Calculated properties

Measurements on CoSb2O6 (P42/mnm) find a = 4.654, c = 9.28 Å (trirutile). We ran HSE06+D3 on trirutile CoSb$_2$O$_6$ (remark: D3 may have made this false) and found that its lattice constant a is 4.632 Å and its lattice constant c is 9.244 Å.

Experimentally, ScPO4 (I41/amd) has a = 6.571, c = 5.789 Å (xenotime (zircon-type) tetragonal, 300 K, powder XRD). When zircon-type ScPO$_4$ (space group #141) is calculated with DFT (PBEsol), the lattice constant a is 6.586 Å and the lattice constant c is 5.777 Å.

We ran r2SCAN meta-GGA on double perovskite Ca$_2$AlNbO$_6$ (remark: of the electrons alone, at long wavelengths) and found that its refractive index is 2.06 and its birefringence is 0.0162.

Measurements on ScRh3 (Pm-3m) find a formation enthalpy of -207 kJ/mol (give or take 0.015, by direct synthesis calorimetry). We ran optB88-vdW on ScRh$_3$ (space group #221) and found that its formation energy is -0.66 eV/atom.

Experimentally, Bi2S3 (Pnma) has a static permittivity of 100 (single crystal). When bismuthinite (Bi2S3) (space group Pnma) is calculated with DFT (PBEsol), the static dielectric constant is 67.5.

We ran BLYP on Li$_2$Pd$_3$B (space group #212) and found that its formation energy is -0.52 eV/atom.

In experiments on CaB4O7 (P21/c), the formation enthalpy is -798.8 kcal/mol (single crystal, 298 K). We ran MACE-MPA-0 (a learned potential that was trained on PBE), at its own relaxed structure and not DFT's on CaB4O7 (space group P21/c) and found that its formation energy is -2.58 eV/atom.

When K$_2$ZnSn$_2$Se$_6$ (space group #130) is calculated with r2SCAN meta-GGA, the cohesive energy is 3.12 eV per atom.

When KGaSnSe$_4$ (space group #23) is calculated with LAK, the lattice constant a is 6.546 Å, the lattice constant b is 8.338 Å and the lattice constant c is 8.300 Å.

When AgF (Fm-3m) is measured, the zone-centre LO phonon is 9.6 THz (NaCl structure). When rock-salt AgF (space group Fm-3m) is calculated with DFT (PBE) (remark: the same as its TO mode, since it is a metal in this method), the LO phonon at Γ is 159 cm⁻¹.

Measurements on TiSi (Pnma) find a = 6.55, b = 3.64, c = 4.99 Å (published cell of synthetic TiSi, on the paper's own axes). We ran HSE06+D3 on FeB-type TiSi (space group Pnma) and found that its lattice constant a is 6.329 Å, its lattice constant b is 3.572 Å and its lattice constant c is 4.896 Å.

As measured, CaTiSiO5 (sphene) has a formation enthalpy of -2596.6 kJ/mol (298.15 K). We ran r2SCAN meta-GGA on CaTiSiO5 (space group C2/c) and found that its formation energy is -3.33 eV/atom.